First-principles data

crystal & space group & system & method & remark & result & expt. \\
\hline
triclinic ordered Al$_{0.75}$Ga$_{0.25}$O & P1, #1 & - & r2SCAN & - & static relative permittivity 7 & - \\
rhombohedral FrKI$_2$ & R-3m, #166 & - & PET-MAD-S 1.6 (machine-learned potential) & - & Voigt–Reuss–Hill shear modulus 4.61 GPa; E$_{VRH}$ 11.89 GPa; stiffness matrix element C11 13.25 GPa; stiffness matrix element C12 5.16 GPa; stiffness matrix element C13 8.08 GPa; stiffness matrix element C33 18.70 GPa & - \\
triclinic MgAgLiSiSe3Te & P1 & - & evGW0@PBEsol & - & calculated minimum direct band gap 2.566 eV & - \\
ZnHfN2 & P3m1 & +4.5% uniaxial strain along [0001] & rev-vdW-DF2 & - & E$_{strain}$ 24.00 meV per atom; longitudinal stress in uniaxial tension (+) or compression (−) 14.16 GPa & - \\
Ca4MgAg & P4/mmm & - & MACE-MPA-0 (machine-learned potential) & without LO-TO splitting & highest Γ-point phonon frequency 179 cm-1 & - \\
triclinic CaBr$_3$ & P-1, #2 & in the SrBr$_3$ lattice & r2SCAN & without LO-TO splitting & highest Γ-point phonon frequency 207 cm-1 & - \\
rocksalt cadmium selenide & - & +1.2% equibiaxial strain in (110) & vdW-DF-cx & - & atomic volume 23 Å^3/atom & unstrained CdSe (P63mc): volume = 28.05 Å³/atom (diffraction) \\
TeO2 & Fdd2 & +2% biaxial strain in the (001) plane & PBEsol & - & static relative permittivity 21 & unstrained TeO2 (P41212): static permittivity = 23.4 (single crystal, 298 K) \\
BaLaN & P4/nmm & - & BLYP & - & lowest optical phonon frequency at Γ (imaginary shown as negative) 57.50 cm-1 & - \\
tetragonal CsCuC$_2$ & P4/mmm, #123 & - & HSE06 & - & calculated minimum direct band gap 2.935 eV & - \\
Na2HfCl4Br2 & I4/m & - & PBEsol & doubtful & electron band mass 2.67 m0 & - \\
trigonal NiPt$_3$Cu$_8$ & P-3m1, #164 & - & r2SCAN & - & average DOS within approximately ±0.4 eV of the Fermi level 0.412 states/eV per atom & - \\
rhombohedral SrSc$_2$SnO$_6$ & R3, #146 & at 4 GPa & HSE06 & - & calculated band-gap energy 5.0 eV & - \\
monoclinic potassium tellurite & Cc, #9 & - & PBEsol & - & ΔH$_f$ -1.5 eV/atom & - \\
trigonal Ca$_2$Au$_2$PSb & P3m1, #156 & at 4 GPa & HSE06 & without LO-TO splitting & highest Γ-point phonon frequency 246 cm-1 & - \\
TaWMoAs3 & R3 & on the lattice of TaWMoP3 & vdW-DF-cx & - & calculated band-gap energy 0.0 eV & - \\
Zr2Cu3 & P4/nmm & - & r2SCAN & - & ΔH$_f$ -0.1 eV/atom & - \\
tetragonal Fe$_6$GaGe & P4/mmm, #123 & - & r2SCAN & - & cell parameter a 3.654 Å; unit-cell edge length c 7.287 Å; ρ 8.150 g/cc; average nearest-neighbor distance 2.580 Å & - \\
tetragonal RuRh$_2$Al$_3$ & P4/mmm, #123 & - & PBEsol & - & ΔH$_f$ -1.0 eV/atom & - \\
hexagonal lanthanum gallate & P6$_3$/mmc, #194 & - & PBEsol & without LO-TO splitting & highest Γ-point phonon frequency 736 cm-1 & - \\
rhombohedral Ge$_3$TeSe$_8$ & R-3m, #166 & - & HSE12 & - & calculated band-gap energy 0.0 eV & - \\
monoclinic MgGe$_2$HgTe$_4$ & P2/m, #10 & - & PBEsol & - & ΔH$_f$ -0.2 eV/atom & - \\
Cd2SnGeAs4 & I-4 & - & TM & - & ΔH$_f$ 0.0 eV/atom & - \\
monoclinic Ba$_2$Ag$_5$YSe$_5$S & Cm, #8 & - & DD-RSH-CAM+SOC & - & calculated minimum direct band gap 2.377 eV & - \\